First-principles data

ordered Hf₀.₅Zr₀.₅Se₂ [P3̄m1], biaxial ε∥ = -1%, (0001) plane; HSE; calculated minimum direct band gap: 1.757 eV
PdNi3 [Cmmm], -3.6% biaxial strain in the (100) plane; GGA-PBEsol; total magnetic moment per atom: 0.55 Bohr magnetons per atom; vs expt.: unstrained Ni0.75Pd0.25 (alloy, Fm-3m): saturation moment per atom 0.59 μB
Cu₂ScAlO₄ [P2/m]; LDA; formation energy from the elements: -2.44 eV per atom
ordered MnS₀.₅Se₀.₅ [P6̄m2]; GGA-PBEsol (remark: doubtful); DOS within ~0.2 eV of EF: 0.209 states/eV per atom
TiGaAl [I4₁md]; PET-OMAD-S (machine-learned potential); formation energy from the elements: -0.48 eV per atom
ordered In₀.₅GaAl₀.₅Se₃ [Cm]; SevenNet-0 (machine-learned potential) (remark: doubtful: it relaxed to a cell whose proportions differ from the given one's by over 8%); B0: 13 GPa
Hg₂ZnTe₃ [Imm2], biaxial ε∥ = +0.75%, (010) plane; LDA; E_strain: 0.849 meV per atom; average of the two in-plane principal stresses (tension taken as positive): 0.586 GPa
ordered Co₂Hf₀.₅Zr₀.₅Si₂ [Cmmm], biaxial ε∥ = -1.5%, (001) plane; GGA-PBEsol (remark: doubtful: the k-mesh, or the interpolation on it, may be too coarse); DOS within ~0.2 eV of EF: 0.532 states/eV per atom
MoVS₂Te₂ [P3m1], -1.5% [11̄00] uniaxial strain; PBE+D3(BJ); lattice parameter along the a axis: 3.295 Å; c-axis length: 12.78 Å; density: 6.383 g cm⁻³; mean nearest-neighbour distance: 2.473 Å; minimum first-shell distance around S: 2.321 Å; largest S–ligand distance in the first coordination shell: 2.417 Å
ordered ZnSn₀.₅Si₀.₅O₃ [R3], biaxial ε∥ = +2.4%, (0001) plane; PW91; CBM effective mass: 0.24 m_e
SnGeSi₁₀ [Cm], biaxial ε∥ = -1.2%, (001) plane; SevenNet-0 (machine-learned potential); E_strain: 2.796 meV per atom; average of the two in-plane principal stresses (tension taken as positive): -1.789 GPa
SiIn [Fm3̄m]; LDA; DOS within ~0.2 eV of EF: 0.503 states/eV per atom; Fermi-surface average of vF: 12.22 10⁵ m/s
hcp gold [P6₃/mmc], +1.6% biaxial strain in (112̄0), no Poisson relaxation; PET-OMat-S (machine-learned potential) (remark: without LO-TO splitting); highest Γ-point phonon frequency: 118 1/cm
K₂AuBiI₆ [Fm3̄m]; GGA-PBEsol; formation energy from the elements: -0.89 eV per atom
Na₂CoAlF₇ [Imma]; PBE+U; maximum local spin moment: 2.790 μB; vs expt.: Na2CoAlF7 (phase not stated): ordered moment 1.9 μB (for Co, 1.6 K, neutron diffraction)
ThRu₃Si₂ [P6/mmm], biaxial ε∥ = +2%, (112̄0) plane; r²SCAN; DOS within ~0.2 eV of EF: 0.642 states/eV per atom; average of the two in-plane principal stresses (tension taken as positive): 6.905 GPa
ordered Ta₀.₅Nb₀.₅P [Pmm2], Pmm2 chemical order, 12% hetero-pairs; r²SCAN; E_rel (reference: Pmm2 ordering, 25% unlike pairs): 0.484 meV per atom
PdAs2O6 [P-31m]; GGA-PBE; density: 5.918 g cm⁻³; mean nearest-neighbour distance: 1.915 Å; lattice parameter along the a axis: 4.931 Å; c-axis length: 4.694 Å; average nearest-neighbor distance at the 6-coordinate Pd site: 2.241 Å; vs expt.: a = 4.817 Å (5 K, neutron powder diffraction)
MnFeCo₃Ni₃ [P4mm]; GGA-PBEsol; lattice parameter along the a axis: 3.479 Å; c-axis length: 6.952 Å; density: 9.151 g cm⁻³; mean nearest-neighbour distance: 2.444 Å; minimum first-shell distance around Mn: 2.451 Å; largest Mn–ligand distance in the first coordination shell: 2.478 Å
Al2SiO5 [Cmcm]; HSE06+D4; calculated Eg: 7.56 eV; vs expt.: Al2SiO5 (Pnma): band gap 9.1 eV (single crystal, XPS valence edge plus core-level electron energy loss onset)
Fe₇Co [Im3̄m]; GGA-PBE (remark: doubtful: it includes the strain energy of another functional's geometry); formation energy from the elements: 0.06 eV per atom
ZrTa₃Si₄ [Pmm2], at a pressure of 8 GPa; LDA; largest Si–ligand distance in the first coordination shell: 2.929 Å; relative volume change: -5.496 %
Ir₇Ni [C2/m], biaxial ε∥ = +1.2%, (100) plane; PET-OMat-S (machine-learned potential); average volume per atom: 14.4 Å^3/atom
cubic perovskite BiAlO₃ [Pm3̄m]; GW (G0W0 from PBE); calculated minimum direct band gap: 2.530 eV